First-principles data

tetragonal Ge$_2$Si$_2$TaW (space group P4mm, #99) by DFT (LDA) => average DOS within approximately ±0.2 eV of the Fermi level 0.245 states/eV per atom
CdSnN2 (space group R3m), at 3 GPa by DFT-PBE => average DOS within approximately ±0.2 eV of the Fermi level 0.170 states/eV per atom, average Fermi velocity 1.870 10⁵ m/s
MgMn4O8 (space group R-3m), spins alternating (11-20) planes by DFT-PBE => computed electronic band gap 0.00 eV
rhombohedral GeSi (space group R$\bar{3}$m, #166), under biaxial strain of +1% in the (0001) plane by GFN1-xTB (tight binding) => lowest optical phonon frequency at Γ (imaginary shown as negative) 65.53 1/cm
rhombohedral Au$_2$In$_3$Sn (space group R3m, #160) by DFT-PBEsol => lattice parameter a 4.639 Å, unit cell dimension c 22.85 Å, ρ 10.03 g/cm3, mean distance to the closest neighbouring atom 2.832 Å
ZrSnTe4 (space group P-3m1), +0.5% biaxial strain in the (0001) plane by rVV10 => computed electronic band gap 0.00 eV
tetragonal Ca$_2$O$_6$SnZr (space group I4/m, #87) by rigid-ion Morse (force field) => atomic volume 12.9 Å^3/atom
orthorhombic AlGaSb$_2$ (space group Pmc2$_1$, #26) by DFT-r2SCAN => atomic volume 29.2 Å^3/atom
monoclinic Cr$_2$F$_5$ (space group C2/c, #15) by PET-OMat-S (machine-learned potential) => atomic volume 13.7 Å^3/atom [observed: volume 12.85 Å³/atom (diffraction)]
trigonal AlGaInP$_3$ (space group P3m1, #156), under biaxial strain of -2% in the (0001) plane by DFT-PBEsol (remark: without LO-TO splitting) => highest phonon wavenumber at q = 0 (without LO–TO splitting) 444 1/cm
rhombohedral Bi$_2$S$_3$Sb$_2$Se$_3$ (space group R3m, #160), at 2 GPa by optB88-vdW => atomic volume 26.4 Å^3/atom
Ni4SiGe3 (space group Pm), +3% biaxial strain in the (100) plane by DFT-PBEsol => lattice parameter a 5.126 Å, length of lattice vector b 3.501 Å, unit cell dimension c 5.871 Å, ρ 7.578 g/cm3, mean distance to the closest neighbouring atom 2.322 Å, shortest center-to-vertex distance in the Ge coordination polyhedron 2.330 Å
monoclinic B$_4$GaP$_5$ (space group Cm, #8) by PET-OMAD-S (machine-learned potential) => atomic volume 12.9 Å^3/atom
tetragonal C$_3$Si (space group P$\bar{4}$m2, #115), under biaxial strain of -1% in the (001) plane by rSCAN => E$_{strain}$ 3.326 meV atom⁻¹, average of the two in-plane principal stresses (tension taken as positive) -6.660 GPa
orthorhombic Br$_3$ClCs$_2$Pd (space group Amm2, #38) by DFT-PBEsol (remark: without LO-TO splitting) => highest phonon wavenumber at q = 0 (without LO–TO splitting) 305 1/cm
trigonal Hf$_2$SSe$_3$ (space group P3m1, #156) by PBE+D3(BJ) (remark: without LO-TO splitting) => highest phonon wavenumber at q = 0 (without LO–TO splitting) 303 1/cm